{"formula": "IrSi2", "sg": "Fm-3m", "case": "+1.2% uniaxial strain along [001]", "xc": "r²SCAN", "ρ_calc [g/cm^3]": 9.003, "average distance from each atom to its closest neighbor [Å]": 2.460, "shortest center-to-vertex distance in the Si coordination polyhedron [Å]": 2.460, "distance from Si to its farthest first-shell neighbor [Å]": 2.460, "average strain perpendicular to the loading direction [%]": -0.581}
{"formula": "Nb6CN5", "sg": "P2/m, no. 10", "xc": "PET-MAD-S 1.6 (machine-learned potential)", "G_Hill [GPa]": 95.46, "isotropic Young's modulus in the Voigt–Reuss–Hill (VRH) scheme [GPa]": 256.1, "Hill-averaged Poisson ratio": 0.341, "longitudinal wave velocity of the polycrystalline aggregate [km s⁻¹]": 7.004, "speed of sound (shear waves, polycrystal) [km s⁻¹]": 3.438, "Debye temperature from elastic wave velocities [K]": 517.5}
{"formula": "Ni", "sg": "Fm-3m", "lab value": "Debye temperature 450 K (calorimetric, low-temperature limit)", "xc": "GGA-PBEsol", "Debye temperature from elastic wave velocities [K]": 521.4}
{"formula": "GeSe2", "case": "freestanding sheet", "xc": "GGA-PBE", "average distance from each atom to its closest neighbor [Å]": 2.409, "vertical height h between the lowest and highest atoms [Å]": 3.069, "a [Å]": 3.713, "mean bond length between the Se site and its 2 nearest neighbours [Å]": 2.409}
{"formula": "AlB6N7", "sg": "Fmm2, no. 42", "case": "at p = 2 GPa", "xc": "PBE+D3(BJ)", "electron effective mass m* [m_0]": 0.51}
{"formula": "β-Si3N4", "case": "-2.25% (10-10) biaxial strain, out-of-plane dimension fixed", "lab value": "Si3N4 (amorphous): electron mass 0.5 m_e (film, approximate value)", "xc": "WC", "remark": "doubtful", "electron effective mass m* [m_0]": 0.65}
{"formula": "GeSe", "case": "freestanding sheet, +1.2% uniaxial strain along the shortest lattice vector", "xc": "GGA-PBE", "computed VBM–CBM gap [eV]": 0.89}
{"formula": "ordered In0.5Al0.5Bi", "sg": "Amm2, no. 38", "xc": "r²SCAN", "formation enthalpy [eV per atom]": 0.11}
{"formula": "KNbO3", "sg": "P4mm, no. 99", "xc": "B3LYP", "computed minimum vertical band gap [eV]": 4.117}
{"formula": "Sn5Ge5Si2", "sg": "Cm, no. 8", "xc": "PET-OMat-S (machine-learned potential)", "formation enthalpy [eV per atom]": 0.08}
{"formula": "PbCdTe2", "sg": "Cm, no. 8", "xc": "HSE06@PBE", "computed VBM–CBM gap [eV]": 1.40}
{"formula": "MgLi2In", "sg": "Fm-3m", "xc": "r²SCAN", "DOS within ~0.2 eV of EF [states/eV per atom]": 0.277, "Fermi velocity averaged over the Fermi surface [10⁵ m/s]": 10.60}
{"formula": "Ta3Mo2VC6", "sg": "Pm", "xc": "GGA-PBE", "DOS within ~0.4 eV of EF [states/eV per atom]": 0.451}
{"formula": "SiO2", "sg": "P6222, no. 180", "case": "(10-10) in-plane biaxial strain of +1.5%", "xc": "SCAN", "remark": "doubtful", "reciprocal of the direction-averaged inverse hole effective mass [m_0]": 3.039}
{"formula": "ScLuTi2O6", "sg": "P-3m1, no. 164", "xc": "vdW-DF-C09", "magnetic moment [μ_B/atom]": 0.11}
{"formula": "MgV2O6", "sg": "C2/m", "case": "+1.6% uniaxial strain along [100]", "lab value": "unstrained MgV2O6 (C2/m): volume 11.28 Å³/atom (diffraction)", "xc": "PET-MAD-S 1.6 (machine-learned potential)", "average volume per atom [Å³ per atom]": 13.4}
{"formula": "Al3PAs2", "sg": "Cmc21, no. 36", "xc": "PET-OMat-S (machine-learned potential)", "bulk modulus B [GPa]": 71}
{"formula": "BiTeI", "sg": "P63mc, no. 186", "xc": "PBE+D3(BJ)", "remark": "doubtful", "static εr": 25.8}
{"formula": "V4Fe2C", "sg": "Fd-3m", "xc": "GGA-PBE", "a [Å]": 10.86}
{"formula": "lonsdaleite (C)", "sg": "P63/mmc", "lab value": "a = 2.52, c = 4.12 Å (diffraction); C (hexagonal diamond, P63/mmc): density 3.51 g/cm³ (theoretical density)", "xc": "GGA-PBEsol", "a [Å]": 2.498, "c [Å]": 4.160, "ρ_calc [g/cm^3]": 3.549, "average distance from each atom to its closest neighbor [Å]": 1.534, "shortest center-to-vertex distance in the C coordination polyhedron [Å]": 1.534, "distance from C to its farthest first-shell neighbor [Å]": 1.557}
{"formula": "Pb2Al", "sg": "I4/mmm, no. 139", "case": "constrained to the Sn2Al lattice", "xc": "GGA-PBE", "DOS within ~0.2 eV of EF [states/eV per atom]": 0.579}
{"formula": "CsRbAgInCl6", "sg": "F-43m, no. 216", "xc": "GGA-PBEsol", "lowest ω_opt(Γ) (< 0 if imaginary) [cm⁻¹]": -37.40}
{"formula": "InNbC2", "sg": "P63mc", "case": "-4.5% biaxial strain in the (0001) plane", "xc": "HSE06@PBE", "computed minimum vertical band gap [eV]": 2.044}
{"formula": "rock-salt InN", "sg": "Fm-3m", "case": "+1.5% biaxial strain in the (001) plane", "lab value": "InN (phase not stated): band gap 0.7 eV (298 K, low doping, approximate)", "xc": "GGA-PBEsol", "computed VBM–CBM gap [eV]": 0.00}